DFT results

hexagonal La5Ge3C (P63/mcm) by DFT-PBEsol → formation energy -0.60 eV per atom
hexagonal SnPdMg (P-62m) by DFT (r2SCAN) → formation energy -0.52 eV per atom
tetragonal InBiSe2 (P4/mmm) by r2SCAN+rVV10 → formation energy -0.37 eV per atom
Y2PoS (R-3m) by r2SCAN+rVV10 → formation energy -1.77 eV per atom
hexagonal Pd2PrH2 (P6/mmm) by DFT (r2SCAN) → formation energy -0.57 eV per atom
orthorhombic CaC6 (Cmcm) by DFT (r2SCAN) → formation energy 0.03 eV per atom
monoclinic Br2Cl (C2) by r2SCAN+D4 → formation energy -0.07 eV per atom
CaCoGeH (P4/nmm) by DFT (r2SCAN) → formation energy -0.47 eV per atom
orthorhombic Pd4LiH3 (Immm) by DFT (r2SCAN) → formation energy -0.20 eV per atom
tetragonal PtCa2H4 (I4/mmm) by DFT (r2SCAN) → formation energy -0.71 eV per atom
KClF (I4/mmm) by hybrid DFT (HSE06) → formation energy -1.87 eV per atom
rhombohedral CrInO3 (R3c) by r2SCAN+U → formation energy -2.11 eV per atom
tetragonal MnNiLi2O4 (I-4m2) by r2SCAN+U → formation energy -1.87 eV per atom
AcTeBr (Pmmn) by r2SCAN+D4 → formation energy -2.00 eV per atom
hexagonal MgCsF3 (P63/mmc) by DFT (r2SCAN) → formation energy -3.48 eV per atom
monoclinic MoCdSr2O6 (C2/m) by DFT (r2SCAN) → formation energy -2.50 eV per atom
orthorhombic Sb2Se2ICl (Pmn21) by r2SCAN+rVV10 → formation energy -0.50 eV per atom
monoclinic NbTaS2Cl2 (Pm) by vdW-DF-cx → formation energy -1.23 eV per atom
trigonal La2TeI2 (P-3m1) by r2SCAN+rVV10 → formation energy -1.73 eV per atom
In3Sn4P3S4 (P1) by r2SCAN+rVV10 → formation energy -0.42 eV per atom
PdCl4 (Cmmm) by r2SCAN+rVV10 → formation energy -0.52 eV per atom
rhombohedral K2SrS2O8 (R-3m) by DFT (r2SCAN) → formation energy -2.23 eV per atom
YOF (P-3m1) by r2SCAN+D4 → formation energy -4.19 eV per atom [measured: YOF (R-3m): formation enthalpy -1235 kJ/mol (powder, 298 K, oxide melt drop solution calorimetry)]
tetragonal Tl2CsF3 (I4/mmm) by DFT (r2SCAN) → formation energy -2.15 eV per atom
cubic InCa3N (Pm-3m) by r2SCAN+rVV10 → formation energy -0.80 eV per atom
Zr5RuSb2 (I4/mcm) by r2SCAN+rVV10 → formation energy -0.68 eV per atom
orthorhombic CrAlMgO4 (Imma) by r2SCAN+U → formation energy -2.98 eV per atom
orthorhombic CdLa (Pmma) by DFT (r2SCAN) → formation energy -0.37 eV per atom
monoclinic Bi2Ba2O2Se3 (C2/m) by DFT (r2SCAN) → formation energy -1.71 eV per atom
orthorhombic PaO5I (Pna21) by DFT (r2SCAN) → formation energy -2.03 eV per atom
orthorhombic IrRhO4 (Cmmm) by DFT (r2SCAN) → formation energy -0.98 eV per atom
tetragonal SnCa3Te4 (I4/mmm) by r2SCAN+rVV10 → formation energy -1.50 eV per atom